Computed values

CuInSiSe4 in I-4 was studied in DFT-r2SCAN, where its static relative permittivity equals 10.2. NbCoGa$_{2}$ in P4/mmm was studied in DFT-PBEsol, where its formation energy per atom equals -0.31 eV per atom. CsRb2Br3 in P-3m1 was studied in DFT-HSE06, where its softest optical mode frequency at q = 0 (negative if unstable) equals 39.47 cm⁻¹. In the lab, unstrained SnO2 (P42/mnm) shows a volume of 11.92 Å³/atom (diffraction). SnO2 in Pbca (+0.5% biaxial strain in the (001) plane) was studied in rigid-ion Morse (force field), where its atomic volume equals 11.5 Å³ per atom. Heusler Rh2CuSn in Fm-3m was studied in PET-OMat-S (machine-learned potential) (remark: without LO-TO splitting), where its highest phonon wavenumber at q = 0 (without LO–TO splitting) equals 200 cm⁻¹. Au2SbAsS4 in P1 (-2% biaxial strain in the (010) plane) was studied in DFT-PBEsol (remark: without LO-TO splitting), where its highest phonon wavenumber at q = 0 (without LO–TO splitting) equals 404 cm⁻¹. Within PET-OMat-S (machine-learned potential), wurtzite AlP in P63mc (+1% biaxial strain in the (0001) plane) is found to have an atomic volume of 21.2 Å³ per atom. Within r2SCAN+D3(BJ), Sr$_{3}$Bi$_{2}$S$_{4}$Te$_{2}$ in R$\bar{3}$m is found to have a formation energy per atom of -1.56 eV per atom. Rh2Cu3 in I4/mmm was studied in r2SCAN+D3(BJ)-ATM, where its D(E) averaged from about 0.2 eV below to about 0.2 eV above E$_{F}$ equals 0.856 states/eV per atom, its spin polarization ratio near the Fermi energy equals -45.81 % and its maximum site-projected spin moment equals 0.764 Bohr magnetons. GeBi$_{4}$Te$_{7}$ in P$\bar{3}$m1 (-2.4% [11$\bar{2}$0] uniaxial strain) was studied in r2SCAN+rVV10, where its softest optical mode frequency at q = 0 (negative if unstable) equals 10.71 cm⁻¹. Within HSE06+D3, 2H-WSe2 in P63/mmc (+1.2% shear strain between [11-20] and [1-100]) is found to have an average distance from each atom to its closest neighbor of 2.510 Å, a min. Se–1NN distance of 2.510 Å and a longest Se bond length in the first coordination shell of 2.519 Å. Within DFT-PBEsol, Al$_{3}$W$_{2}$V in P4/mmm (at the lattice parameters of Ta$_{3}$W$_{2}$V) (remark: without LO-TO splitting) is found to have a highest phonon wavenumber at q = 0 (without LO–TO splitting) of 275 cm⁻¹. Within BEEF-vdW, HfSn$_{4}$Se$_{9}$Te in P3m1 is found to have an atomic volume of 29.8 Å³ per atom. LiZnAs in P63mc was studied in DFT-PBEsol, where its Debye temperature Θ$_{D}$ from the average sound velocity equals 357.1 K. MnIr$_{2}$ in Cmmm was studied in DFT (LDA), where its net magnetization equals 0.16 Bohr magnetons per atom. Within DFT-PBEsol, Co$_{3}$Al$_{2}$Ge$_{2}$ in Immm is found to have an atomic volume of 12.6 Å³ per atom.